When Cs2Hg3S4 (space group Ibam, #72) is calculated with DFT (r2SCAN), the cohesive energy (E_c) is 2.34 eV per atom.

We ran r2SCANh on O7Re2 (space group P2_12_12_1, #19) and found that its calculated lowest direct bandgap is 4.10 eV.

When Ag8SnSe6 (space group Pmn21) is calculated with hybrid DFT (HSE06) (remark: it relaxed far from the starting structure), the cell parameter a is 8.035 Å, the b lattice parameter is 7.913 Å and the unit cell dimension c is 11.144 Å. When Ag8SnSe6 (Pmn21) is measured, a = 11.07 Å (β', 298 K, on the paper's own axes).

When B1 AgCl is calculated with DFT (r2SCAN), the ΔE_f is -0.64 eV per atom. Experimentally, AgCl (Fm-3m) has a formation enthalpy of -127 kJ/mol (cubic, 298 K).

We ran MS2 on hexagonal CW (space group P-6m2, #187) and found that its modulus of elasticity in shear (isotropic) is 300 GPa, its polycrystalline Young's modulus E is 724 GPa, its effective isotropic Poisson ratio is 0.208, its elastic stiffness coefficient c11 is 742 GPa, its elastic stiffness coefficient c12 is 250 GPa and its elastic stiffness coefficient c13 is 186 GPa. When it is measured, the shear modulus is 304 GPa (polycrystal, ultrasonic velocities to 14 GPa), the Young's modulus is 695 GPa, the Poisson's ratio is 0.22 (298 K), the C11 is 720 GPa (single crystal), the C12 is 254 GPa (single crystal) and the C13 is 267 GPa (single crystal).

We ran PBE0 on rutile CrO2 and found that its Cr spin moment is 1.80 μB.

We ran hybrid DFT (HSE06) on F2S3SnSr2 (space group Pnma, #62) and found that its average volume per atom is 21.2 Å^3/atom. As measured, it has a volume of 20.79 Å³/atom (diffraction).

When EuSe2 (space group I4/mcm, #140) is calculated with vdW-DF-cx, the ΔE_f is -1.44 eV per atom.

When Na2O7W2 (space group Cmce, #64) is calculated with HSE06, corrected for spin-orbit coupling, the calculated lowest direct bandgap is 5.38 eV.

We ran revTPSS on OU (space group Fm-3m, #225) and found that its average volume per atom is 13.9 Å^3/atom. In experiments on it, the volume is 14.89 Å³/atom (diffraction).

When Au2K2S4Sn (space group P-1, #2) is calculated with DFT (r2SCAN), the cell parameter a is 7.365 Å, the b lattice parameter is 8.288 Å, the unit cell dimension c is 9.175 Å, the beta is 82.50 ° and the angle between the a and b axes is 68.62 °.

When NiO4W (space group P2/c, #13) is calculated with BLYP, the Ni spin moment is 1.52 μB. As measured, NiO4W (P2/c) has an ordered moment of 2.25 μB (for Ni, by neutron diffraction, on a single crystal).

We ran r2SCAN+D3 on K2Ca(CO3)2 (space group R-3m) and found that its cell parameter a is 5.368 Å and its unit cell dimension c is 17.787 Å. Measurements on it find a = 5.38, c = 18.12 Å (bütschliite).

When spinel CdS4Tm2 is calculated with rVV10, the average volume per atom is 25.1 Å^3/atom.

We ran hybrid DFT (HSE06) on Ge3V5 (space group I4/mcm, #140) (remark: in its own antiferromagnetic order) and found that its magnetization M is 0.00 μ_B/atom.

When Cl5Pb2Rb (space group P2_1/c, #14) is calculated with AM05, the cell parameter a is 8.993 Å, the b lattice parameter is 8.163 Å, the unit cell dimension c is 12.673 Å and the beta is 90.40 °.